Calculated properties

Compound; Space group; experiment; Method; Remark; top zone-centre optical mode [cm^-1]
Al₂O₃ (alumina); C2/m, No. 12; Al2O3 (corundum, R-3c): highest zone-centre phonon = 751 cm⁻¹ (ceramic, Raman backscattering); r²SCAN; without LO-TO splitting; 917
Ag₂SeO₃ (silver selenite); P2₁/c, No. 14; highest zone-centre phonon = 757 cm⁻¹ (powder, Raman); r²SCAN; without LO-TO splitting; 756
BiTaO₄ (bismuth tantalate); I4₁/a, No. 88; -; r²SCAN; without LO-TO splitting; 808
MnRhTiS₄; Cm, No. 8; -; r²SCAN; without LO-TO splitting; 399
YNi₂B₂C (yttrium nickel borocarbide); I4/mmm, No. 139; -; r²SCAN; without LO-TO splitting; 1266
MgAl2Te4; I-42m; -; r²SCAN+rVV10; without LO-TO splitting; 361
DyNbO₄ (dysprosium niobate); C2/c, No. 15; -; r²SCAN; without LO-TO splitting; 813
Ag₂MgGeS₄; I4̄, No. 82; -; r²SCAN; without LO-TO splitting; 375
Sr4SnO6; R-3c; -; r²SCAN; without LO-TO splitting; 569
Bi2MnPdO6; R3; -; r²SCAN+U; without LO-TO splitting; 534
Ba2Ge; Pnma; -; r²SCAN; without LO-TO splitting; 134
Cs₂LiNbS₄; P1̄, No. 2; -; r²SCAN+rVV10; without LO-TO splitting; 462